We ran r²SCAN+rVV10 on AlB5N3Sb3 (Amm2, #38) and found that its volume per atom is 15.1 A^3/atom.
We ran PBEsol on TaAs2 (C2/m, #12) ((001)-plane biaxial strain: +2%) and found that its volume per atom is 18.2 A^3/atom.
We ran rev-vdW-DF2 on FeMgSe (P-3m1, #164) and found that its volume per atom is 20.0 A^3/atom.
When C36H22Br3N10 (P-1, #2) is calculated with r²SCAN+D3(BJ), the volume per atom is 11.8 A^3/atom. As measured, C36H22Br3N10 (P-1) has a volume of 12.88 Å³/atom (293 K, diffraction).
When C12H8Br2CuN4 (P-1, #2) is calculated with rVV10, the volume per atom is 11.9 A^3/atom. Measurements on C12H8Br2CuN4 (P-1) find a volume of 12.29 Å³/atom (298 K, diffraction).
We ran SevenNet-l3i5 (machine-learned potential) on Ru3PtNi2 (P3m1, #156) and found that its volume per atom is 13.6 A^3/atom.
When wurtzite MgTe is calculated with HSE06, the volume per atom is 33.7 A^3/atom. In experiments on it, the volume is 33.00 Å³/atom (diffraction).
We ran rigid-ion Morse (force field) on Zn4Si3GeO12 (P-1) (at 7.5 GPa) and found that its volume per atom is 8.5 A^3/atom.
We ran LDA on Po3Sb2 (R-3m, #166) and found that its volume per atom is 33.4 A^3/atom.
When Mg3BN3 (P4/mmm) (+1.5% uniaxial strain along [001]) is calculated with vdW-DF2, the volume per atom is 11.6 A^3/atom. In experiments on unstrained Mg3BN3 (P63/mmc), the volume is 12.46 Å³/atom (diffraction).
We ran HSE06 on V8CrMo (C2/m, #12) (remark: doubtful: it relaxed to a cell whose proportions differ from the given one's by over 8%) and found that its volume per atom is 13.1 A^3/atom.
We ran BLYP on SnO2 (Fd-3m, #227) and found that its volume per atom is 16.5 A^3/atom. When SnO2 (P42/mnm) is measured, the volume is 11.92 Å³/atom (diffraction).
When Ag4Cl2IBr (I-4, #82) is calculated with r2SCAN, the volume per atom is 29.6 A^3/atom.
We ran PBEsol on In4GaB2As7 (Imm2) and found that its volume per atom is 22.5 A^3/atom.
We ran MS1 on fcc Au and found that its volume per atom is 16.9 A^3/atom. Experiment gives it a volume of 16.96 Å³/atom (diffraction).
When Ta3Ir4Al (P4/mmm, #123) is calculated with SOGGA, the volume per atom is 15.0 A^3/atom.